Q: What does rVV10 give for Hf₂PtSe₃Te₃ (Cm) (under uniaxial strain of -1% in the [010] direction) (remark: without LO-TO splitting)?
A: The top optical phonon is 204 cm-1.

Experimentally, CaWO4 (I41/a) has an electronic permittivity of 3.75 (scheelite, along c), a refractive index of 1.918 (scheelite, at 589 nm) and a size of the birefringence of 0.016 (scheelite, at 589 nm, natural).
Task: estimate the DFT (r2SCAN) result for scheelite-type calcium wolframate.
Answer: lowest optical phonon at the zone centre (negative if imaginary) 84.79 cm⁻¹, mean electronic relative permittivity 3.605, long-wavelength refractive index (mean over directions) 1.899 and birefringence (extraordinary less ordinary index) 0.012

Q: What does MACE-MPA-0 (machine-learned potential) give for TaNbCrRu (P4mm)?
A: The volume is 15.4 Å³/atom.

Task: estimate the CHGNet 0.3.0 (machine-learned potential) result for trizinc divanadate (Zn₃V₂O₈) (P-1).
Answer: lowest optical phonon at the zone centre (negative if imaginary) 37.79 cm⁻¹

Q: What does PET-OMat-S (machine-learned potential) give for ZrNbMn₂ (P4/mmm) (remark: without LO-TO splitting)?
A: The top optical phonon is 262 cm-1.

Task: estimate the r2SCAN+D3(BJ) result for BeCdGeS₃O (P1).
Answer: mean electron mass 0.26 m_e

Q: What does AM05 give for TiNbMoCo (F-43m)?
A: The density of states within about 0.2 eV of the Fermi level is 0.658 states/eV per atom and the largest spin moment on one atom is 0.000 μB.

Q: What does hybrid DFT (HSE06) give for YGaO2S (P4mm)?
A: The energy of formation is -2.46 eV/atom.

Q: What does DFT (r2SCAN) give for ScZrRuFe (F-43m) ((001) biaxial strain, ε = -1.5%)?
A: The density is 7.735 g/cm³, the mean distance to the nearest neighbour is 2.734 Å, the shortest distance from Sc to its first shell of neighbours is 2.734 Å, the longest distance from Sc to its first shell of neighbours is 2.734 Å and the strain normal to the (001) plane is 0.893 %.

Q: What does DFT-LDA give for Rb2CaCd2O4 (C2/m)?
A: The energy of formation is -1.93 eV/atom.

Q: What does MS0 give for Ca2AgCd (P4/mmm)?
A: The density of states within about 0.2 eV of the Fermi level is 0.731 states/eV per atom.

Q: What does DFT (r2SCAN) give for SrLi₂GeS₂Se₂ (C2)?
A: The energy of formation is -1.38 eV/atom.

Experiment gives unstrained CaO2 (tetragonal, I4/mmm) a refractive index of 1.895 (at 589 nm).
Task: estimate the r2SCAN+D3(BJ)-ATM result for calcium dioxide (CaO₂) (Pna2₁) (-3% biaxial (001) strain at constant perpendicular cell length).
Answer: lowest optical phonon at the zone centre (negative if imaginary) 137.8 cm⁻¹, mean electronic relative permittivity 3.299 and long-wavelength refractive index (mean over directions) 1.816

Q: What does DFT (PBEsol) give for ZrCuSiP (P4/nmm)?
A: The energy of formation is -0.82 eV/atom.

Q: What does PET-OMat-S (machine-learned potential) give for CoPd3 (Pm-3m) (remark: without LO-TO splitting)?
A: The top optical phonon is 212 cm-1.

Q: What does WC give for TiCu2Pt2 (I4/mmm)?
A: The density of states within about 0.2 eV of the Fermi level is 0.660 states/eV per atom.

Q: What does hybrid DFT (HSE06) give for Bi₆WO₁₂ (R-3) (sheared by +1.5% between the [1-100] and [11-20] axes)?
A: The calculated smallest direct gap is 3.659 eV.

Q: What does PET-OMAD-S (machine-learned potential) give for CaLiSn (I4/mmm)?
A: The volume is 25.1 Å³/atom.

Task: estimate the MACE-MPA-0 (machine-learned potential) result for HfNb₃Si₂C₆ (P3m1).
Answer: shear modulus (Hill average) 40.72 GPa, Young's modulus (Hill average) 111.2 GPa, elastic constant C11 219.1 GPa, elastic constant C12 118.1 GPa, elastic constant C13 103.4 GPa and elastic constant C33 163.5 GPa

Q: What does DFT (PBEsol) give for MgGa₂Se₂Te₂ (C2) ((100) biaxial strain, ε = -1%)?
A: The volume is 27.9 Å³/atom.

Task: estimate the DFT (PBEsol) result for calcium pyrotantalate (Ca₂Ta₂O₇) (P-1) (constrained to the Ca₂V₂O₇ lattice).
Answer: lowest optical phonon at the zone centre (negative if imaginary) 47.66 cm⁻¹, mean electronic relative permittivity 3.816 and long-wavelength refractive index (mean over directions) 1.953

In the lab, MgSiN2 (wurtzite-type superstructure, orthorhombic, Pna21) at ambient pressure shows a band gap of 5.6 eV (powder, X-ray absorption and emission spectroscopy).
Q: What does GW (G0W0@HSE06) give for chalcopyrite magnesium silicon nitride (I-42d) (under 10 GPa pressure)?
A: The calculated band gap is 5.37 eV.

Task: estimate the r2SCAN+D3(BJ)-ATM result for Lu2Si2O7 (C2/m).
Answer: static permittivity 8.4

Q: What does DFT (PBEsol) give for ordered InP₀.₇₅Sb₀.₂₅ (Amm2) ((100) biaxial strain, ε = -0.75%)?
A: The lowest optical phonon at the zone centre (negative if imaginary) is 30.96 cm⁻¹.

Q: What does DFT (r2SCAN) give for GaPbIO₆ (P312) ((0001) biaxial strain, ε = +0.5%)?
A: The lowest optical phonon at the zone centre (negative if imaginary) is 78.35 cm⁻¹, the mean electronic relative permittivity is 4.146 and the long-wavelength refractive index (mean over directions) is 2.036.

As measured, GeTe2 (cubic) has an optical gap of 0.7 eV (film, annealed at 200 °C, crystallised, some Te-Te bonds, Tauc plot).
Q: What does r2SCAN+D3(BJ) give for GeTe2 (P21/c) (on the lattice of SiTe2) (remark: doubtful: the gap is so narrow that the bands may be crossed or inverted)?
A: The calculated band gap is 0.10 eV.

Task: estimate the DFT (r2SCAN) result for MnFeCoNi (I-4m2) (remark: doubtful: it relaxed to a cell whose proportions differ from the given one's by over 8%).
Answer: density of states within about 0.4 eV of the Fermi level 0.517 states/eV per atom, spin polarisation near the Fermi level -37.46 %, largest spin moment on one atom 3.607 μB and energy of mixing from Mn2CoNi and Fe2CoNi in the I-4m2 structure -31.98 meV/atom

Q: What does DFT (PBEsol) give for In2SbBi (I-42d) (remark: without LO-TO splitting)?
A: The top optical phonon is 169 cm-1.

Task: estimate the BLYP result for SrSn₂Te₃ (P-3m1).
Answer: energy of formation -0.84 eV/atom

Task: estimate the GW (G0W0@HSE06) result for CuAsN₂ (I-42d).
Answer: calculated band gap 1.26 eV

Task: estimate the EAM (force field) result for CuAl₅ (P2/m).
Answer: bulk modulus 93 GPa

Task: estimate the vdW-DF result for Hf₃RuCd₂ (P4/mmm).
Answer: density of states within about 0.2 eV of the Fermi level 0.798 states/eV per atom